Compound, Space group, System, Method, Volume [A^3/atom], observed
Fe3SO6, R3, at 5 GPa, SevenNet-0 (machine-learned potential), 11.8, -
orthorhombic Bi2Na2SO3, "Imm2, no. 44", under an applied pressure of 4 GPa, MACE-MPA-0 (machine-learned potential), 18.7, -
KHAs2O6, P21/c, +3.6% biaxial strain in the (100) plane, GGA-PBE, 14.9, "unstrained KHAs2O6 (P21/c): volume = 13.29 Å³/atom (293 K, diffraction)"
bcc Ti, -, -, r²SCAN, 17.2, "volume = 17.68 Å³/atom (298 K, diffraction)"
orthorhombic TiHfZr2O8, "Immm, no. 71", +1.6% isotropic strain within the (001) plane, GGA-PBEsol, 12.4, -
tetragonal HfO2, "P4_2/nmc, no. 137", -, GGA-PBE, 11.4, HfO2 (P21/c): volume = 11.53 Å³/atom (diffraction)
hexagonal Sn2Au3Co3, "P-6m2, no. 187", +1.5% isotropic strain within the (0001) plane, GGA-PBEsol, 15.8, -
orthorhombic SnHfPb2O6, "Pmm2, no. 25", -, r²SCAN, 14.0, -
trigonal Mg2SrN2, "P-3m1, no. 164", -, GGA-PBE, 14.7, -
orthorhombic BiCuF4, "Cmmm, no. 65", under an applied pressure of 12 GPa, PET-OMat-S (machine-learned potential), 13.9, -
hexagonal NiSb, -, -, rSCAN, 17.1, volume = 17.28 Å³/atom (diffraction)
rhombohedral Sn2ZnMgO6, "R3, no. 146", under an applied pressure of 2 GPa, GGA-PBEsol, 11.3, -
cubic perovskite MgCsF3, -, -, GGA-PBE, 15.4, -
osbornite (TiN), -, under uniaxial strain of +1.5% in the [111] direction, GGA-PBEsol, 9.4, unstrained TiN (Fm-3m): volume = 9.51 Å³/atom (diffraction)
trigonal Bi2O3, "P-3m1, no. 164", under an applied pressure of 1.5 GPa, PBE+D4, 15.5, Bi2O3 (P-421c) at ambient pressure: volume = 16.91 Å³/atom (diffraction)
rhombohedral HfWCSi, "R3m, no. 160", -, r²SCAN, 14.2, -